Computed values

ZrCoSi [P4/nmm] / DFT-LDA / density of states within about 0.4 eV of the Fermi level: 0.749 states/eV per atom
LaPd2Al3 [P6/mmm] / HSEsol / calculated band gap: 0.00 eV [lab value: band gap = 0 eV (a metal, no gap)]